{"compound": "Hf2ZrTiO8", "space_group": "C2/m", "system": "+1.5% biaxial strain in the (001) plane, other dimensions held", "method": "G0W0+BSE", "binding energy of the lowest direct exciton [eV]": 0.607, "refractive index at 589 nm with excitons": 2.181}
{"compound": "AlIn₆As₅Sb₂", "space_group": "R3m", "method": "DFT-PBEsol", "formation energy [eV/atom]": -0.15}
{"compound": "Ga₅N₂As₂Sb", "space_group": "R3m", "method": "hybrid DFT (HSE06)", "remark": "doubtful: it includes the strain energy of another functional's geometry", "formation energy [eV/atom]": -0.04}
{"compound": "GaIn₅P₃Sb₃", "space_group": "P3m1", "method": "DFT (r2SCAN)", "formation energy [eV/atom]": -0.26}
{"compound": "Al₅IrFe₄", "space_group": "P4/mmm", "system": "+0.8% biaxial strain parallel to (001)", "method": "MGGAC", "calculated band gap [eV]": 0.00}
{"compound": "Sc₂Sb", "space_group": "P4/nmm", "method": "HSE03", "density of states within about 0.2 eV of the Fermi level [states/eV per atom]": 0.660}
{"compound": "C₆H₃Cl₃", "space_group": "C2/c", "method": "TASK", "hole mass (harmonic mean over directions) [m_e]": 2.474}
{"compound": "Co₄N", "space_group": "Pm3̄m", "experiment": "Co4N (Pm-3m): ordered moment = 1.48 μB (film, for Co, 300 K, XMCD)", "method": "SCAN", "density of states within about 0.2 eV of the Fermi level [states/eV per atom]": 0.977, "spin polarisation near the Fermi level [%]": -78.51, "largest spin moment on one atom [μB]": 2.051}
{"compound": "1T-MoS₂", "space_group": "P3̄m1", "system": "at a pressure of 1 GPa", "experiment": "MoS2 (1T, P-3m1) at ambient pressure: a = 3.19, c = 5.945 Å (single crystal, single-crystal X-ray diffraction); MoS2 (molybdenite, P63/mmc) at ambient pressure: density = 4.9982 g/cm³ (299 K, X-ray diffraction)", "method": "r²SCAN+D3(BJ)", "lattice constant a [Å]": 3.207, "lattice constant c [Å]": 5.820, "density [g/cm³]": 5.126, "mean distance to the nearest neighbour [Å]": 2.411, "shortest distance from Mo to its first shell of neighbours [Å]": 2.411, "longest distance from Mo to its first shell of neighbours [Å]": 2.411}
{"compound": "KSnH", "space_group": "P21/m", "method": "DFT-PBEsol", "calculated smallest direct gap [eV]": 0.428}
{"compound": "C₂H₆Zn", "space_group": "P2₁/c", "method": "PET-MAD-S 1.6+D3(BJ) (machine-learned potential)", "volume [Å³/atom]": 9.5}
{"compound": "C₄H₁₀F₄PbS₂", "space_group": "P2₁/c", "method": "rVV10", "remark": "doubtful", "hole mass (harmonic mean over directions) [m_e]": 7.100}
{"compound": "Cu₃AsTe₄", "space_group": "Pmn2₁", "system": "(001)-plane biaxial strain: +1.5%, cell clamped out of plane", "method": "PET-OMat-S (machine-learned potential)", "energy relative to the unstrained cell [meV/atom]": 4.291, "mean in-plane stress, positive in tension [GPa]": 1.638}
{"compound": "Mn23Si6", "space_group": "Fm-3m", "system": "at 1.5 GPa", "method": "SevenNet-l3i5 (machine-learned potential)", "longitudinal speed of sound in a polycrystal [km/s]": 6.454, "transverse speed of sound in a polycrystal [km/s]": 3.356, "elastic Debye temperature [K]": 490.6}
{"compound": "Cs₂SiS₃", "space_group": "C2/m", "system": "+3% [100] uniaxial strain, lateral dimensions fixed", "method": "EV93", "electron effective mass [m_e]": 1.47}
{"compound": "CaFePtSi2", "space_group": "I-4m2", "method": "DFT-PBEsol", "volume [Å³/atom]": 15.8}
{"compound": "NiPt₂Ti", "space_group": "I4/mmm", "method": "DFT-PBEsol", "density of states within about 0.4 eV of the Fermi level [states/eV per atom]": 0.806}
{"compound": "ordered Hg₀.₅Zn₀.₅O", "space_group": "R3̄m", "method": "DFT-PBEsol", "calculated band gap [eV]": 0.65}
{"compound": "AgGa6Sn", "space_group": "P4/mmm", "method": "DFT-PBEsol", "formation energy [eV/atom]": 0.03}
{"compound": "AlGa₂B₂N₅", "space_group": "R3m", "method": "PET-OMat-S (machine-learned potential)", "volume [Å³/atom]": 9.2}
{"compound": "Mn5Co6Si", "space_group": "Immm", "method": "MACE-MPA-0 (machine-learned potential)", "remark": "without LO-TO splitting", "highest zone-center phonon [cm-1]": 318}
{"compound": "Pt₃Ti₂ZrSi₃", "space_group": "P3m1", "system": "+1% biaxial strain parallel to (0001)", "method": "M08-SO", "calculated band gap [eV]": 3.64}
{"compound": "VNi2Al", "space_group": "P4/mmm", "system": "-1% biaxial strain in the (001) plane", "method": "DFT (r2SCAN)", "remark": "without LO-TO splitting", "highest zone-center phonon [cm-1]": 342}
{"compound": "Co₇Mo", "space_group": "P6̄m2", "method": "DFT-PBEsol", "lattice constant a [Å]": 4.995, "lattice constant c [Å]": 3.979, "density [g/cm³]": 9.823, "mean distance to the nearest neighbour [Å]": 2.441}